Crystal & Symmetry & System & Theory & Remark & Result & experiment \\
\hline
Ag$_{2}$PbSe$_{2}$ & #139 & - & DFT (PBEsol) & - & elastic constant C44 14.01 GPa; median energy of the optical transitions 1.867 eV; Poisson's ratio (Hill average) 0.360; longitudinal speed of sound in a polycrystal 3.325 km/s; transverse speed of sound in a polycrystal 1.555 km/s; elastic Debye temperature 185.4 K & - \\
PtTe2 & P-3m1 & +0.5% uniaxial strain along [11-20] & DFT-LDA & - & volume 24.1 Å³ per atom & unstrained PtTe2 (P-3m1): volume 24.43 Å³/atom (diffraction) \\
Hg2MoWO8 & C2 & - & r2SCAN meta-GGA & - & hole mass (harmonic mean over directions) 2.742 m_e; highest zone-centre vibration of the computed cell 935.4 cm⁻¹; energy of mixing from HgWO4 and HgMoO4 in the C2/c structure -0.469 meV/atom & - \\
Ag4TiS4 & I-42m & on the lattice of Ag4TiSe4 & HSE06 hybrid DFT & - & calculated smallest direct gap 2.710 eV & - \\
HgZn3SeTe3 & R3m & - & r2SCAN meta-GGA & without LO-TO splitting & highest zone-center phonon 216 cm⁻¹ & - \\
SnCuZr$_{6}$ & #200 & - & SG4 & - & formation energy -0.24 eV per atom & - \\
InAgZn$_{2}$Te$_{4}$ & #121 & - & r2SCAN+D4 & - & volume 30.8 Å³ per atom & - \\
AgRu$_{2}$Mo & #123 & - & MACE-MPA-0 (machine-learned potential) & - & shear modulus (Hill average) 60.85 GPa; Young's modulus (Hill average) 162.7 GPa; elastic constant C11 250.3 GPa; elastic constant C12 92.69 GPa; elastic constant C13 145.5 GPa; elastic constant C33 235.4 GPa & - \\
ZnCd$_{3}$O$_{4}$ & #160 & - & PBE0+SOC & - & calculated smallest direct gap 1.776 eV & ZnCd3O4 (alloy, Fm-3m): optical gap 2.8 eV \\
LiNa$_{3}$Cs$_{2}$As$_{2}$ & #6 & - & SG4 & - & formation energy -0.34 eV per atom & - \\
AlGa$_{2}$ZnBa & #119 & - & HSE06 hybrid DFT & - & density of states within about 0.2 eV of the Fermi level 0.275 states/eV per atom & - \\
Mg7Ga & Fm-3m & - & SOGGA & - & volume 21.4 Å³ per atom & - \\
InGa2Al3P6 & P3m1 & - & HSE06 hybrid DFT & - & calculated band gap 1.98 eV & - \\
CdSnSeTe & R-3m & on the lattice of PbSnSeTe & DFT (PBEsol) & - & mean distance to the nearest neighbour 3.056 Å; mean distance from the Cd site to its 6 nearest neighbours 3.044 Å & - \\
BaPbTi2O6 & Pmm2 & - & DFT (PBEsol) & - & formation energy -2.80 eV per atom & - \\
LiCu2Ge & Fm-3m & - & r2SCAN meta-GGA & - & electron-phonon coupling constant λ 0.373; electrons' mean free path at 300 K 14.57 nm & - \\
Pd$_{5}$TlAs & #123 & - & r2SCAN meta-GGA & - & lowest optical phonon at the zone centre (negative if imaginary) 77.49 cm⁻¹ & - \\
BiLaO$_{3}$ & #148 & - & r2SCAN meta-GGA & - & volume 17.3 Å³ per atom & - \\
CoNi3Cu2 & P3m1 & - & r2SCAN meta-GGA & - & density of states within about 0.2 eV of the Fermi level 0.851 states/eV per atom; spin polarisation near the Fermi level -64.64 %; largest spin moment on one atom 1.976 μB & - \\
CuPS$_{4}$ & #2 & - & AK13 & - & calculated band gap 1.19 eV & - \\
NiYSb & #216 & - & PET-OMat-S (machine-learned potential) & - & formation energy -0.90 eV per atom & - \\
AuCaAs & #187 & - & optB88-vdW & - & elastic constant C13 21.82 GPa; elastic constant C33 81.49 GPa; elastic constant C44 15.97 GPa; Poisson's ratio (Hill average) 0.337; longitudinal speed of sound in a polycrystal 3.538 km/s; transverse speed of sound in a polycrystal 1.754 km/s & - \\
Al$_{3}$CoRu$_{2}$ & #123 & - & SevenNet-l3i5 (machine-learned potential) & - & shear modulus (Hill average) 80.05 GPa; Young's modulus (Hill average) 212.7 GPa; elastic constant C11 324.7 GPa; elastic constant C12 143.6 GPa; elastic constant C13 149.2 GPa; elastic constant C33 327.7 GPa & - \\
Ru$_{2}$LaGeP & #107 & -1% biaxial strain in the (001) plane & r2SCAN meta-GGA & - & density of states within about 0.2 eV of the Fermi level 0.440 states/eV per atom; energy relative to the unstrained cell 3.451 meV/atom; mean in-plane stress, positive in tension -3.027 GPa & - \\
VPb$_{2}$O$_{4}$ & #139 & - & TM & - & volume 13.6 Å³ per atom & - \\
SnNiAg$_{2}$ & #123 & - & MACE-MPA-0 (machine-learned potential) & - & elastic constant C44 27.07 GPa; Poisson's ratio (Hill average) 0.378 & - \\
ZnMgSe$_{2}$ & #166 & - & r2SCAN meta-GGA & - & electron effective mass 0.24 electron masses & - \\
YCuAl & C2/m & - & HSEsol & - & calculated band gap 0.00 eV & - \\
HgKLiTe & #216 & - & HSE06 hybrid DFT & - & formation energy -0.68 eV per atom & - \\
ZnNiGe & #129 & - & SG4 & - & volume 13.8 Å³ per atom & - \\
SnS & #225 & on the lattice of ZnS & DFT (PBEsol) & - & mean distance to the nearest neighbour 2.509 Å; mean distance from the Sn site to its 6 nearest neighbours 2.509 Å & - \\
Al$_{4}$AuPt$_{5}$Ca$_{2}$ & #65 & - & PET-OMAD-S (machine-learned potential) & - & bulk modulus 132 GPa & - \\